Q: What does r²SCAN give for BiMgF6 [Fm-3m]?
A: The mean atomic volume is 17.3 Å3/atom.

Experimentally, Sr2MoO4 (I4/mmm) has a band gap of 0 eV (a metal, no gap).
Task: estimate the r²SCAN result for K2NiF4-type Sr2MoO4.
Answer: calculated Eg 0.00 eV

Q: What does r²SCAN give for Y6RhO12 [R-3]?
A: The magnetization M is 0.00 μ_B/atom.

Q: What does r2SCAN with spin-orbit coupling in second variation give for D019 Fe3Ga?
A: The orbital moment mL of the most magnetic atom calculated with r²SCAN is 0.048 Bohr magnetons.

Q: What does r2SCANh give for NbO2 [Immm]?
A: The magnetization M is 0.00 μ_B/atom.

Task: estimate the r²SCAN result for CuMoO3 [P-1].
Answer: max. atomic moment 0.48 Bohr magnetons, spontaneous magnetization 0.00 T and FM stabilisation energy against the most favourable competing order -14 meV per magnetic atom

In experiments on Fe3Ge (P63/mmc), the volume is 12.21 Å³/atom (diffraction).
Task: estimate the r2SCAN+rVV10 result for Fe3Ge [Pm-3m].
Answer: mean atomic volume 12.2 Å3/atom

Q: What does r2SCAN+rVV10 give for Ag4NiTe4 [P-1]?
A: The ρ_calc is 8.06 g/cm^3, the decomposition energy (negative if stable) is 39 meV atom⁻¹, the cohesive energy is 3.16 eV atom⁻¹ and the DOS at the Fermi level is 0.23 per eV per atom.

Task: estimate the r²SCAN result for RbAg2F4 [P2_1/m].
Answer: ρ_calc 5.46 g/cm^3, decomposition energy (negative if stable) 43 meV atom⁻¹, cohesive energy 3.17 eV atom⁻¹ and DOS at the Fermi level 0.11 per eV per atom

Task: estimate the G0W0 from r2SCAN result for corundum-type Mg4Nb2O9.
Answer: calculated direct–fundamental quasiparticle gap difference (G₀W₀, electron–hole interaction neglected) 0.00 eV

Task: estimate the r2SCAN+U result for CuVF4 [P-1].
Answer: formation energy -2.54 eV atom⁻¹

Q: What does HSE give for Fe3CrO6 [Cm] (remark: the magnetic order is undecided)?
A: The max. atomic moment is 3.95 Bohr magnetons, the spontaneous magnetization is 0.00 T and the FM stabilisation energy against the most favourable competing order is -177 meV per magnetic atom.

Q: What does r²SCAN give for SrSc2O2 [P4/nmm]?
A: The mean atomic volume is 20.2 Å3/atom.

Task: estimate the r²SCAN result for Ti3CrC4 [I4/mmm].
Answer: calculated Eg 0.00 eV

Task: estimate the r²SCAN result for Ir2OsO6 [Pnnm].
Answer: formation energy -1.00 eV atom⁻¹

Task: estimate the r²SCAN result for Fe3Ga5O12 [Pm].
Answer: modulus of rigidity (G) 72 GPa and Young's modulus 191 GPa